First-principles data

ThNH (P4_2/mmc), (102) surface plane; r2SCAN+rVV10; surface energy: 1.10 J/m²
LiBaH3 (lithium barium hydride) (Pm-3m); r2SCAN+rVV10; magnetic moment: 0.00 μB per atom
OV (q = 0) in 3C-SiC with strain components (+1.5%, +1.5%, −1%); ΔSCF r2SCAN with transition dipole from the orbitals; radiative lifetime: 37.7 ns
Fe2PdS6 (P2_1/c); r2SCAN+rVV10 (remark: the magnetic order is undecided); largest atomic moment: 0.11 μB; magnetisation: 0.02 T; size of the spin polarisation at Fermi level: 43 %; lead of parallel spins over the best other order: 2 meV per magnetic atom
BaScSn (I4/mmm); r²SCAN; formation energy: -0.68 eV per atom
Sc2S3 (scandium sesquisulfide) (R-3c); r²SCAN; formation energy: -2.16 eV per atom; vs experiment: Sc2S3 (Fddd): formation enthalpy -1171.5 kJ/mol, or -2.4284 eV/atom (298 K)
AlSi38BC38N2 (Pm); DD-r2SCANH; computed band gap: 3.19 eV
BaAmO2 (R-3m); r²SCAN; density: 9.38 g/cm³; cohesive energy: 5.26 eV/atom; states at Fermi level: 0.674 per eV per atom
BaLa2Au3Ge3 (P-6m2); PBE; formation energy: -0.82 eV per atom
ThRhAs (Pnma); PBEsol; formation energy: -1.19 eV per atom
AgBiP2S6 (P-1); HSE06+D3; volume: 20.7 Å³ per atom; vs experiment: volume 21.67 Å³/atom (293 K, diffraction)
BiICl2 (P-1); r2SCAN, averaged at 300 K; mean hole mass: 1.86 mₑ
ScNbO4 (scandium niobate) (I4_1/a); r²SCAN; computed band gap: 2.56 eV; vs experiment: ScNbO4 (monoclinic wolframite-type, P2/c): band gap 4.8 eV (powder, UV-vis diffuse reflectance)
BaPt (Cmcm), (010) surface; PBE; work function: 2.07 eV
Re47Sn (P-62m); PBEsol; density: 20.95 g/cm³; states at Fermi level: 0.81 per eV per atom
BeTe (beryllium telluride) (F-43m); DD-RSH-CAM with spin-orbit coupling; computed band gap: 2.61 eV; vs experiment: band gap 2.8 eV (indirect)